HfSnO4 [#65], at 7.5 GPa by DFT (PBEsol) → mean atomic volume 12 Å³ per atom
ordered Si0.5Sn0.5 [#216] by DFT (PBEsol) → mean atomic volume 27 Å³ per atom
Ni3AgCu2Sn2 [#25] by revPBE → mean atomic volume 15 Å³ per atom
α-quartz SiO2 [#154] by DFT (PBEsol) → mean atomic volume 13 Å³ per atom; vs measured: volume = 12.56 Å³/atom (diffraction)
ordered PtGe0.25Si0.75 [#160] by DFT (PBEsol) → mean atomic volume 15 Å³ per atom
Mn4Pd2AlBi [#8] by PET-OMat-S (machine-learned potential) (remark: not the ground state) → mean atomic volume 16 Å³ per atom
body-centered tetragonal In by r²SCAN+D3(BJ) → mean atomic volume 26 Å³ per atom; vs measured: volume = 26.14 Å³/atom (diffraction)
Ba2SrTi3O9 [#8], (001) biaxial strain, ε = -1% by MACE-MPA-0+D3(BJ) (machine-learned potential) → mean atomic volume 13 Å³ per atom
CsCl-type PdMg [#221] by r2SCAN meta-GGA → mean atomic volume 16 Å³ per atom; vs measured: volume = 15.19 Å³/atom (diffraction)
Na2MnNiO3 [#19] by PBE+U → mean atomic volume 14 Å³ per atom
ordered Sn0.5Ge0.25Si0.25 [#115] by PET-MAD-S 1.6 (machine-learned potential) → mean atomic volume 28 Å³ per atom
Heusler LiPd2Ga [Fm-3m] by PET-MAD-S 1.6 (machine-learned potential) → mean atomic volume 14 Å³ per atom
TiSnS3Se [#156], (0001) biaxial strain, ε = +2.4% by PBE+D3(BJ) → mean atomic volume 22 Å³ per atom
K4BiVCl12 [#166] by MACE-MPA-0 (machine-learned potential) → mean atomic volume 31 Å³ per atom
LiTiPt2 [Fm-3m] by r2SCAN meta-GGA → mean atomic volume 14 Å³ per atom
cubic perovskite PbSnO3 by DFT (PBE) → mean atomic volume 14 Å³ per atom; vs measured: PbSnO3 (Fd-3m): volume = 15.39 Å³/atom (diffraction)